[HSE06] trigonal Bi2CN2O2 in #164, (10-10) in-plane biaxial strain of +2.4%: lattice constant c = 8.387 Å, ρ = 7.323 g/cm³, average nearest-neighbor distance = 1.846 Å, min. N–1NN distance = 1.229 Å, longest N–X distance (X = first-shell neighbor) = 1.229 Å, strain along the (10-10) plane normal = -2.660 %
[HSE06] monoclinic lithium orthovanadate in #13, uniaxially strained by -2% along [010]: computed bandgap = 3.75 eV [observed: unstrained Li3VO4 (Pmn21): optical gap 3.87 eV (single crystal, UV-visible transmission edge)]